monoclinic Ba2SrWO6 (C2/m) / r2SCAN meta-GGA / calculated energy gap 3.3 eV
cubic Lu6In2O (Fm-3m) / DFT (PBEsol) / ΔH_f -0.9 eV per atom
cubic Ca4Zr3PbO12 (Im-3m) / WC / ΔH_f -2.8 eV per atom
monoclinic Ta2Mo2CN3 (Pm) / PBEsol+DMFT / highest long-lived on-site d-electron moment in the paramagnetic (PM) phase 0.076 μB / instantaneous d-shell moment (maximum over sites) 1.678 μB / QP mass enhancement 1.073
MnP-type palladium monosilicide (Pnma), uniaxial strain ∥ [001]: -3.6% / r2SCAN meta-GGA / lattice constant a 5.571 Å / length of lattice vector b 3.559 Å / unit cell dimension c 5.918 Å / volumetric mass density 7.614 g cm⁻³ / average distance from each atom to its closest neighbor 2.427 Å / shortest Pd nearest-neighbour distance 2.427 Å; vs experiment: PdSi (Pnma): a = 5.599, b = 3.381, c = 6.133 Å (diffraction, on the paper's own axes); unstrained PdSi (Pnma): density 7.69 g/cm³
hexagonal KLaO2 (P63/mmc) / DFT-LDA / calculated min. direct gap 3.707 eV
rhombohedral ZnIn4P4S (R3m) / DFT (PBEsol) / direction-averaged hole mass m_h (harmonic mean) 0.159 m0 / polycrystalline shear modulus in the Voigt-Reuss-Hill approximation 31.31 GPa / Hill-averaged Young's modulus 81.22 GPa / single-crystal elastic constant C11 115.4 GPa / single-crystal elastic constant C12 46.00 GPa
tetragonal Mg2AuGaSe4 (I-42m) / HSE06 hybrid DFT / calculated min. direct gap 1.843 eV
monoclinic cesium hydrogen sulfide (P21/m) / r²SCAN+D3(BJ)-ATM / volume 30 Å³ per atom
CaInLaGa (F-43m) / DFT (PBEsol) / B_0 48 GPa
NbPtSi (P4/nmm) / r2SCAN meta-GGA / (ρλ)_c 10.01 10⁻¹⁶ Ω m²
Sn2SeTe (Pmmn) / DFT (PBEsol) / ΔH_f -0.3 eV per atom
triclinic Ag2Zn2AlGaTe6 (P1), at p = 1.5 GPa / r2SCAN meta-GGA (remark: without LO-TO splitting) / highest phonon wavenumber at q = 0 (without LO–TO splitting) 335 cm^-1
orthorhombic Mo4CuPt3 (Amm2) / r2SCAN meta-GGA / room-temperature resistivity 28 μΩ cm
monoclinic ZnCdN4F4 (C2/m) / rVV10 (remark: doubtful: the cell isn't fully relaxed) / volume 15 Å³ per atom
tetragonal Pd2CoAu (P4/mmm) / PET-OMat-S (machine-learned potential) (remark: without LO-TO splitting) / highest phonon wavenumber at q = 0 (without LO–TO splitting) 223 cm^-1